Simulation summary

CaEuBr4 (P2/m) by r²SCAN+rVV10 => volume per atom 34 Å³/atom
CoBO3 (R-3c) by r²SCAN => volume per atom 8 Å³/atom
CaGa4O7 (C2/c) by r²SCAN => volume per atom 14 Å³/atom; vs experiment: volume = 13.36 Å³/atom (diffraction)
Be0.967V0.033Te (F-43m), random solid solution by r²SCAN => volume per atom 23 Å³/atom
TiSe2 (P63mc) by r²SCAN+rVV10 => volume per atom 22 Å³/atom; vs experiment: TiSe2 (P-3m1): volume = 21.60 Å³/atom (diffraction)
Ti2In0.75Al0.25N (P6_3/mmc), random solid solution by r²SCAN => volume per atom 14 Å³/atom
TiP-type HfP (P6_3/mmc) by r²SCAN => volume per atom 18 Å³/atom
Hf2Ge0.25Si0.75 (I4/mcm), random alloy by r²SCAN => volume per atom 19 Å³/atom
ordered ZnTe0.8Se0.2 (P3m1) by r²SCAN+rVV10 => volume per atom 27 Å³/atom
RaRe2O8 (P-3m1) by r²SCAN+rVV10 => volume per atom 18 Å³/atom
Zr2Ti (P-62m) by r²SCAN => volume per atom 22 Å³/atom
ordered Hf0.8Zr0.2N (I4/m) by r²SCAN => volume per atom 12 Å³/atom
Mn5Si1.5Ge1.5 (P6_3/mcm), random solid solution by r²SCAN => volume per atom 13 Å³/atom
SnGe2I6 (C2/m) by r²SCAN+rVV10 => volume per atom 38 Å³/atom
GdY7O12 (I2_12_12_1) by r²SCAN => volume per atom 15 Å³/atom
LuV2O6 (P-1) by r²SCAN+U => volume per atom 12 Å³/atom
Si0.633Tc0.367C (F-43m), random solid solution by r²SCAN => volume per atom 11 Å³/atom
K2AgAs3Se6 (P21/c) by r²SCAN+rVV10 => volume per atom 28 Å³/atom; vs experiment: volume = 27.89 Å³/atom (diffraction)
Ir0.75Rh0.25O2 (P4_2/mnm), random solid solution by r²SCAN => volume per atom 11 Å³/atom
Zr5Si1.5Pt1.5 (P6_3/mcm), random solid solution by r²SCAN => volume per atom 20 Å³/atom
monoclinic AgSbS2 (C2/c) by r²SCAN => volume per atom 24 Å³/atom; vs experiment: volume = 23.17 Å³/atom (diffraction)
Ga1.917Co0.083O3 (C2/m), random alloy by r²SCAN => volume per atom 10 Å³/atom
YTaN2 (Pnma) by r²SCAN => volume per atom 13 Å³/atom
MnSnI4 (C2/m) by r²SCAN+U+rVV10 => volume per atom 38 Å³/atom
AgMn4O8 (I4/m) by r²SCAN => volume per atom 10 Å³/atom
scheelite-type CaMoO4 (I41/a) by r²SCAN => volume per atom 13 Å³/atom; vs experiment: volume = 12.99 Å³/atom (298 K, diffraction)
Ti2AlC0.5N0.5 (P6_3/mmc), random solid solution by r²SCAN => volume per atom 13 Å³/atom
Cd0.371Mg0.629Se (F-43m), random alloy by r²SCAN+rVV10 => volume per atom 27 Å³/atom
WTe1.933S0.067 (P6_3/mmc), random solid solution by r²SCAN+rVV10 => volume per atom 26 Å³/atom
Sr3Si0.625Ge0.375O (Pnma), random alloy by r²SCAN+rVV10 => volume per atom 25 Å³/atom
Sb2TeSe2 (R3m) by r²SCAN+rVV10 => volume per atom 29 Å³/atom; vs experiment: volume = 28.79 Å³/atom (diffraction)
Ir4ZnB3 (Pmmm) by r²SCAN => volume per atom 11 Å³/atom; vs experiment: volume = 11.44 Å³/atom (diffraction)